Simulation summary

[r²SCAN] HfZr7C4As [R3m]: volume = 18 Å³ per atom
[PET-OMat-S (machine-learned potential)] Cu5AgNi2 [Pmm2], -1% [100] uniaxial strain: volume = 12 Å³ per atom
[rVV10] C7H7NO3S [P-1], at a pressure of 2 GPa: volume = 9 Å³ per atom [experimental value: C7H7NO3S (P-1) at ambient pressure: volume 10.10 Å³/atom (120 K, diffraction)]
[r²SCAN] Ag12W [Im-3]: volume = 18 Å³ per atom
[GGA-PBEsol] Ca2CdPBi [Cmc21]: volume = 26 Å³ per atom
[r²SCAN] Cu2Ag2Ni3 [I4mm]: volume = 13 Å³ per atom
[SevenNet-l3i5 (machine-learned potential)] ZnKN3O6 [R3]: volume = 13 Å³ per atom
[SevenNet-l3i5 (machine-learned potential)] Mg3OSe2 [Immm]: volume = 17 Å³ per atom
[MACE-MPA-0 (machine-learned potential)] Mg2Lu3In [Cmmm]: volume = 26 Å³ per atom
[MACE-MPA-0 (machine-learned potential)] WZrN2 [P-6], ε_biax = -3% in the (0001) plane: volume = 11 Å³ per atom
[GFN1-xTB (tight binding)] MoSe2 [C2/m], at a pressure of 1.5 GPa (remark: doubtful: it relaxed to a cell whose proportions differ from the given one's by over 8%): volume = 20 Å³ per atom
[PET-OMAD-S (machine-learned potential)] Zr3GeO8 [I-42m], -1.6% uniaxial strain along [001]: volume = 11 Å³ per atom [experimental value: unstrained Zr3GeO8 (I-42m): volume 10.91 Å³/atom (diffraction)]
[GGA-PBEsol] YPt2Sn [P63/mmc], +3% uniaxial strain along [1-100]: volume = 20 Å³ per atom
[PET-OMat-S (machine-learned potential)] α-MnSO4, ε_biax = -2.4% in the (001) plane: volume = 12 Å³ per atom [experimental value: unstrained MnSO4 (Cmcm): volume 12.09 Å³/atom (diffraction)]
[r2SCAN+rVV10] Pt2VS6 [R-3], NSP calculation: volume = 19 Å³ per atom
[GGA-PBEsol] PdNiPt10 [P2/m]: volume = 15 Å³ per atom